Computed values

Task: estimate the r2SCAN meta-GGA result for Bi2 O2 Se1 in I4/mmm, No. 139 (+1% [100] uniaxial strain).
Answer: volume 18.7 Å³/atom
In the lab, unstrained Bi2 O2 Se1 (I4/mmm) shows a volume of 18.49 Å³/atom (diffraction).

Q: What does GGA-PBEsol give for In1 La1 Se2 in R3m, No. 160 (using the YInSe2 cell parameters)?
A: The lowest optical phonon at the zone centre (negative if imaginary) is 58.66 cm⁻¹.

Task: estimate the r2SCAN meta-GGA result for O4 Ra3 Se2 Sr3 in P-1, No. 2.
Answer: calculated smallest direct gap 2.279 eV

Task: estimate the GGA-PBEsol result for Cd2OS in P3m1 (at 1.5 GPa).
Answer: volume 19.7 Å³/atom

Task: estimate the WC result for Ga2 Mn1 Pt3 in P-3m1, No. 164 (remark: not the ground state).
Answer: density of states within about 0.2 eV of the Fermi level 0.432 states/eV per atom, spin polarisation near the Fermi level -7.13 % and largest spin moment on one atom 3.810 μB

Q: What does r²SCAN+D3(BJ) give for ScPd5As in P4/mmm?
A: The volume is 15.7 Å³/atom.

Q: What does r²SCAN+rVV10 give for S4 Se1 Sn1 in P2/m, No. 10 (under 8 GPa)?
A: The longest distance from Sn to its first shell of neighbours is 2.527 Å and the change in volume is -14.18 %.

Q: What does r2SCAN meta-GGA give for Ir3Zn in P-6m2 (on the lattice of Co3Zn) (remark: without LO-TO splitting)?
A: The highest zone-center phonon is 385 cm-1.

Task: estimate the DFT-LDA result for Se3 Sn1 Te1 Zn3 in R3m, No. 160.
Answer: volume 26.1 Å³/atom

Q: What does r2SCAN meta-GGA give for Cr2 Ti1 in Fd-3m, No. 227 (+1% [111] uniaxial strain, lateral dimensions fixed)?
A: The mean distance to the nearest neighbour is 2.554 Å, the shortest distance from Cr to its first shell of neighbours is 2.412 Å and the longest distance from Cr to its first shell of neighbours is 2.428 Å.

Task: estimate the r²SCAN+D3(BJ)-ATM result for Au9 Nb2 Ti1 in P-3m1, No. 164.
Answer: formation energy 0.07 eV/atom

Q: What does r2SCAN meta-GGA give for Au3 S1 Se3 Ta1 in R3m, No. 160?
A: The formation energy is -0.37 eV/atom.